First-principles data

Crystal, Space group, Case, Theory, Cell volume per atom [Å^3/atom], expt.
ZrNbSe3Te, "Pm, no. 6", "biaxial ε_∥ = +1.5%, (001) plane", r²SCAN+rVV10, 25.4, -
LaSO, "Cmce, no. 64", -, SCAN, 19.4, volume 19.43 Å³/atom (diffraction)
Ca2CrP3, P-1, -1% biaxial strain in the (001) plane, PBEsol, 18.9, -
YCo, Cmcm, -, r²SCAN, 20.1, -
SrCaFeH6, "F-43m, no. 216", -, r²SCAN, 10.4, -
SnPt2S3Se3, "P3m1, no. 156", "biaxial ε_∥ = -1.6%, (0001) plane", rVV10, 21.7, -
YAu2GaAl, "P4/nmm, no. 129", -, PET-MAD-S 1.6 (machine-learned potential), 19.4, -
C4H5IN2O, "P-1, no. 2", -, rVV10, 11.7, "volume 12.42 Å³/atom (296 K, diffraction)"
Ti3NbW2Ag2, "Pmm2, no. 25", at a pressure of 3 GPa, r²SCAN, 16.4, -
Pb3Sn3SSe5, "P3m1, no. 156", -, PBEsol, 26.9, -
Zr2GeC MAX phase, P63/mmc, -, PET-OMat-S (machine-learned potential), 16.6, -
BaZn2Al, Cmcm, -, BEEF-vdW, 25.3, -
Ta2Nb3Hg, "Cmmm, no. 65", -, PBEsol, 17.8, -
Cu2ZnSiSe2Te2, "C2, no. 5", -, PET-OMAD-S+D3(BJ) (machine-learned potential), 22.5, -
ZrGeSiN4, Imma, +1% biaxial strain in the (001) plane, r²SCAN, 10.8, -
RuCo2Ni, Cm, +1.5% biaxial strain in the (010) plane, PET-OMat-S (machine-learned potential), 11.9, -
Sc3Ru2Ga, P4/mmm, -2% biaxial strain in the (001) plane, r²SCAN+D3(BJ)-ATM, 16.6, -
Ti3MoAlCo, "Amm2, no. 38", -, PBEsol, 14.6, -
potassium chromite (KCrO2), "C2/m, no. 12", -, PBEsol, 11.7, KCrO2 (R-3m): volume 11.97 Å³/atom (diffraction)
SrAgSn, "P-6m2, no. 187", -, HSE06, 27.7, -
Zr3TiO8, P-43m, +1.2% biaxial strain in the (001) plane, HSE06, 11.0, -
Cr2ZnC, "R-3m, no. 166", -, SevenNet-0 (machine-learned potential), 11.8, -
SrZrSb, "I4/mmm, no. 139", "biaxial ε_∥ = +3.6%, (001) plane", PBEsol, 29.7, -
Zr2TiS3Se3, "R3, no. 146", -0.5% uniaxial deformation along [11-20], PET-MAD-S 1.6+D3(BJ) (machine-learned potential), 22.7, -